DFT results

DFT-PBE run on HfMnPb (P-62c) finished: magnetic moment = 0.71 μB per atom
rev-vdW-DF2 run on MoVS4 (P-6m2) finished: lattice constant a = 3.164 Å, lattice constant c = 12.07 Å, density = 4.367 g/cm³, mean distance to the nearest neighbour = 2.379 Å, shortest distance from V to its first shell of neighbours = 2.352 Å, longest distance from V to its first shell of neighbours = 2.352 Å
PBE+D3(BJ) run on WMo3S8 (P-6m2) finished: theoretical smallest direct gap = 1.577 eV
DFT-PBE run on InAl2PAs2 (Imm2) finished: lattice constant a = 4.105 Å, lattice constant b = 12.27 Å, lattice constant c = 5.809 Å, density = 3.970 g/cm³, mean distance to the nearest neighbour = 2.446 Å
GFN1-xTB (tight binding) run on WMo3Se8 (Pmm2), +1.5% biaxial strain in the (010) plane (remark: doubtful: it relaxed to a cell whose proportions differ from the given one's by over 8%) finished: electron effective mass = 0.99 electron masses
DFT-r2SCAN run on MgZnSn2O6 (R3), at 2 GPa finished: hole mass (harmonic mean over directions) = 2.045 m_e
PBEsol+D3 run on ordered Mg0.5Zn0.5O (R-3m), +3% uniaxial strain along [11-20], other dimensions held finished: theoretical band gap = 2.22 eV; vs observed: Mg0.5Zn0.5O (alloy): band gap 4.5 eV (film)
DFT-PBEsol run on LaYCuS4 (I4mm), at 5 GPa finished: change in volume = -4.889 %
PBE+D3(BJ) run on MgCdZn2Te4 (Cm), +0.75% biaxial strain in the (001) plane finished: hole mass (harmonic mean over directions) = 0.242 m_e, energy relative to the unstrained cell = 0.583 meV/atom, mean in-plane stress, positive in tension = 0.369 GPa
rev-vdW-DF2 run on TiPtS4 (P2/m) (remark: doubtful: it includes the strain energy of another functional's geometry) finished: formation energy = -0.98 eV per atom
DFT-PBE run on GaAl2N3 (P3m1), +1% biaxial strain in the (0001) plane finished: electron effective mass = 0.27 electron masses
PET-OMat-S (machine-learned potential) run on Sr3GaN3 (P63/m) finished: volume = 19.6 Å³ per atom; vs observed: volume 19.25 Å³/atom (235 K, diffraction)
DFT-PBE run on Zn5S2SeTe2 (I-4m2) finished: volume = 24.4 Å³ per atom
MACE-MPA-0 (machine-learned potential) run on zinc tin trioxide (R32), -1% biaxial strain in the (0001) plane finished: energy relative to the unstrained cell = 2.270 meV/atom, mean in-plane stress, positive in tension = -3.102 GPa
DFT-PBE run on HfSnSi2O8 (I-4m2), -3.6% biaxial strain in the (001) plane finished: lowest optical phonon at the zone centre (negative if imaginary) = 103.4 cm⁻¹
WC run on HgZn3S4 (P3m1), +2.25% shear strain between [1-100] and [11-20] finished: theoretical band gap = 0.77 eV